PBEsol predicts that TaW4Ru4 (I4/mmm) has a bulk modulus of 296 GPa. PET-OMAD-S (machine-learned potential) predicts that BeMg3S2Se2 (No. 160) has a bulk modulus of 56 GPa. SevenNet-0 (machine-learned potential) gives AgZn2GaO4 (No. 39) a bulk modulus of 114 GPa. HISS gives SrAg5 (No. 216) a bulk modulus of 59 GPa. PET-MAD-S 1.6 (machine-learned potential) gives Rb2KNF6 (Fm-3m) a bulk modulus of 43 GPa. r2SCAN predicts that ordered Ru2Si0.5Ge0.5 (No. 31) has a bulk modulus of 266 GPa. r2SCAN+rVV10 gives MgZn2Cl6 (No. 12) a bulk modulus of 27 GPa. SevenNet-l3i5 (machine-learned potential) predicts that CoNi3 (No. 139) has a bulk modulus of 235 GPa. HSE06 gives Hf3Sn (No. 223) a bulk modulus of 115 GPa. SevenNet-0 (machine-learned potential) predicts that TaNb3W2Mo6 (Immm) has a bulk modulus of 246 GPa. r2SCAN predicts that Mn8Sn (No. 139) has a bulk modulus of 247 GPa. In the lab, HfIr3 (Pm-3m) shows a bulk modulus of 279 GPa (powder, high-pressure X-ray diffraction). HISS+SOC predicts that HfIr3 (Pm-3m) (at 2 GPa) has a bulk modulus of 330 GPa. r2SCAN gives Mo2RhCo (P4/mmm) a bulk modulus of 281 GPa. MACE-MPA-0 (machine-learned potential) predicts that Sc3Te2S2 (No. 12) has a bulk modulus of 50 GPa. r2SCAN gives Hf5ZrO3 (R3) a bulk modulus of 185 GPa. SevenNet-l3i5 (machine-learned potential) predicts that FePd8 (No. 139) has a bulk modulus of 156 GPa.